[AFQMC on cohesion (against r2SCAN+rVV10)] rock-salt PbTe (Fm-3m): correction by AFQMC to the cohesive energy = -0.03 eV per atom
[a fit to the RPA's screening (on r2SCAN's bands)] WLaO4Br (P-1): inverse range of the screening = 1.28 Å⁻¹
[HSE06] Lu2Ba2O5 (Pmma): calculated least direct gap = 3.60 eV, density = 7.51 g/cm³, energy above competing phases = 70 meV/atom
[r2SCAN+rVV10] YPaSe4 (P2/c): volume = 30 Å³ per atom
[rev-vdW-DF2] CdBiO2Cl (P4mm): formation energy = -1.3 eV per atom
[r2SCAN+rVV10] alpha-GaGeTe: density = 5.40 g/cm³, energy above competing phases = -3 meV/atom, cohesive energy = 3.48 eV/atom [experimental value: density 5.46 g/cm³ (rhombohedral, calculated from lattice parameters, X-ray)]
[r2SCAN+rVV10] 2H-NbTe2: net magnetic moment = 0.0 μB per atom
[r2SCAN+U] MnSO3·H2O (C2): volume = 11 Å³ per atom
[r2SCAN+U] FeLa2CaO6 (C2/m): volume = 13 Å³ per atom
[r2SCAN+rVV10] MgCu2O4 (I4_1/a): volume = 9 Å³ per atom
[r2SCAN] Fe23Zr4Hf9 (C2/m): formation energy = -0.2 eV per atom
[r2SCAN+rVV10] TiCCl5F3 (P-1): calculated band gap = 3.3 eV
[r2SCAN+U] Mn2Na7Cl8F3 (Pmm2): volume = 21 Å³ per atom
[an optimally tuned hybrid with spin-orbit coupling] LuOCl (Pmmn): calculated band gap = 8.5 eV
[HSE06] PbBiO2I (P4/mmm): volume = 23 Å³ per atom
[r2SCAN] LaFeReO6 (P1): net magnetic moment = 0.4 μB per atom
[r2SCAN+U] Ta2ThMnO6 (Imm2): density = 9.60 g/cm³, energy above competing phases = 104 meV/atom
[r2SCAN+rVV10] CrRbI3 (P-1): volume = 40 Å³ per atom [experimental value: CrRbI3 (C2): volume 37.65 Å³/atom (diffraction)]
[r2SCAN+U] Li2Ag2Cr5O10 (P-3m1): calculated band gap = 0.0 eV
[r2SCAN] Ra2Tl2O5 (Pbam) (remark: the crystal is unstable): energy to give off O2 = 2.17 eV per molecule
[r2SCAN] Th3Pb2O8 (P4/mmm): formation energy = -3.3 eV per atom
[r2SCAN+rVV10] AcBi2O4I (P4/mmm): net magnetic moment = 0.0 μB per atom
[r2SCAN] FeMn2Nb3B3 (Cmcm): net magnetic moment = 0.0 μB per atom
[r2SCAN] NiCr4Sb5 (C2): formation energy = -0.1 eV per atom